With r²SCAN, we obtain for Li2MnTeO6 (C2, no. 5) a cell volume per atom of 11 Å³/atom.
Calculations on intermetallic W2Co3 (Fdd2, no. 43) with r²SCAN yield a heat of formation of 0.2 eV/atom.
With HSE, we obtain for a neutral selenium-site vacancy (V_{Se}) (site 1 of 2) in ordered ScSe0.75S0.25 (Cmmm, no. 65) (32-atom supercell) a DOS near EF (about ±0.4 eV) of 0.401 states/eV per atom.
Calculations on the (101) surface of scheelite-type LuVO4 (I41/a) (13.5 Å film) with GGA-PBEsol yield an E_vac − E_VBM of 6.1 eV.
Calculations on intermetallic Mg2Y(001) surface (I41/amd, no. 141) (6.9 Å thick) with GGA-PBEsol yield a surface energy per unit area of 0.9 J/m2.
With r²SCAN, we obtain for orthorhombic CoSe2(010) surface (8.6 Å thick) a calculated band gap of 0.0 eV. In experiments on bulk CoSe2 (Pa-3), the band gap is 0 eV (a metal, no gap).
With GGA-PBEsol, we obtain for a slab model of the (110) surface of intermetallic BaPdGa (thickness t ≈ 10 Å (ordered-cell indices), Sr substitution at the outermost Ba sites) a workfunction of 2.6 eV.
Calculations on the (010) face of cesium palladium sulfide (Cs2PdS2) (Immm, no. 71) (11.0 Å thick) with r2SCAN+SOC yield an electron affinity χ of 3.2 eV.
Calculations on intermetallic Au4CuGa (Cmmm, no. 65) with HSE (remark: doubtful: it includes the strain energy of another functional's geometry) yield a heat of formation of -0.1 eV/atom.
Calculations on a bismuth dopant on a strontium site (Bi_{Sr}) in tetragonal SrTiO3 (I4/mcm, no. 140) (site fraction 1/8) with BEEF-vdW yield a substitutional energy of 5.6 eV.
With GGA-PBEsol, we obtain for intermetallic VCr (Imma, no. 74) a heat of formation of -0.1 eV/atom.
With TM, we obtain for a slab model of the (10-10) surface of intermetallic TiPdIn (thickness ≈ 8 Å, Zn substituted for the outermost In) a DOS near EF (about ±0.2 eV) of 1.310 states/eV per atom.